Compound	Symmetry	System	Theory	Remark	Result	observed
Sn2Ge3Si7	P3m1	-	rVV10	doubtful: it includes the strain energy of another functional's geometry	formation energy per atom 0.1 eV/atom	-
(100) Al6P3Sb2As surface	C2	12.3 Å thick	HSE06@PBE	-	calculated bandgap 1.5 eV	-
BiSb3Se3Te3	Cm	point defect V_Te (q = 0) (site 3 of 3), pure-element reservoirs, 30-atom supercell	BLYP+D3	doubtful: it includes the strain energy of another functional's geometry	defect formation energy 1.5 eV	-
ZnSiN2	R3m	(11-20) surface, 6.1 Å film	PBEsol+D3(BJ)	-	calculated bandgap 1.4 eV	-
ordered Mg0.5Zn0.5Br2	P2/m	-	PET-MAD-S 1.6+D3(BJ) (machine-learned potential)	-	volume 26 Å³ per atom	-
LiAg2	P-3m1	-	DFT-PBEsol	-	N(E) within ~0.2 eV of EF 0.272 states/eV per atom; average vF 11.21 10⁵ m/s; VRH shear modulus G 26.56 GPa; E_VRH 71.26 GPa; elastic constant C11 137.1 GPa; elastic constant C12 65.06 GPa	-
mu-Ta6Fe7	-	-	DFT (r2SCAN)	-	calculated bandgap 0.0 eV	-
CoPd	P-6m2	-	DFT-PBE	-	N(E) within ~0.2 eV of EF 1.000 states/eV per atom; average vF 3.380 10⁵ m/s; spin polarization around the Fermi energy -74.33 %; max. atomic spin moment ms 1.927 μB	CoPd (alloy, Fm-3m): ordered moment = 2 μB (for Co, neutron diffuse scattering)